DFT results

Q: What does r²SCAN give for LiInSi (space group F-43m)?
A: The average volume per atom is 20 Å³ per atom.

Q: What does r²SCAN give for potassium sodium beryllium phosphide (K2Na2BeP2) (space group C2/m, #12)?
A: The average volume per atom is 28 Å³ per atom.

Q: What does r²SCAN give for Pt7I8Br6 (space group Cmce, #64)?
A: The average volume per atom is 34 Å³ per atom.

Task: estimate the r2SCAN+U result for Ni2S3O12 (space group R-3, #148).
Answer: average volume per atom 12 Å³ per atom

Q: What does r²SCAN give for Y2ON (space group I4_1/amd, #141)?
A: The average volume per atom is 14 Å³ per atom.

Task: estimate the r²SCAN result for ThAlGa3BaN6 (space group P1, #1).
Answer: average volume per atom 14 Å³ per atom

Task: estimate the r2SCAN+rVV10 result for BiAgOS (space group P4/nmm, #129).
Answer: average volume per atom 18 Å³ per atom

Task: estimate the HSE06 result for beryllium niobium oxide (Be2Nb2O7) (space group P-1, #2).
Answer: average volume per atom 12 Å³ per atom

Q: What does r²SCAN give for calcium zinc oxide (CaZnO2) (space group R-3m, #166)?
A: The average volume per atom is 16 Å³ per atom.

Task: estimate the r²SCAN result for GaS (space group R3m).
Answer: average volume per atom 23 Å³ per atom
When GaS (P63/mmc) is measured, the volume is 21.57 Å³/atom (diffraction).

Q: What does HSE06 give for zinc beryllium selenide (ZnBe3Se4) (space group R3m, #160)?
A: The average volume per atom is 19 Å³ per atom.

Task: estimate the r²SCAN result for the Nb-Bi compound Nb7Bi (space group Im-3m, #229).
Answer: average volume per atom 19 Å³ per atom

Task: estimate the r²SCAN result for Pd3GeO8 (space group R-3m, #166).
Answer: average volume per atom 12 Å³ per atom

Q: What does r2SCAN+rVV10 give for BeCP2 (space group I-42d)?
A: The average volume per atom is 12 Å³ per atom.

Q: What does r²SCAN give for barium bismuth oxide (BaBi7O) (space group P-3m1, #164)?
A: The average volume per atom is 35 Å³ per atom.

Task: estimate the HSE06 result for magnesium cadmium oxide (Mg3CdO4) (space group Pmn2_1, #31).
Answer: average volume per atom 13 Å³ per atom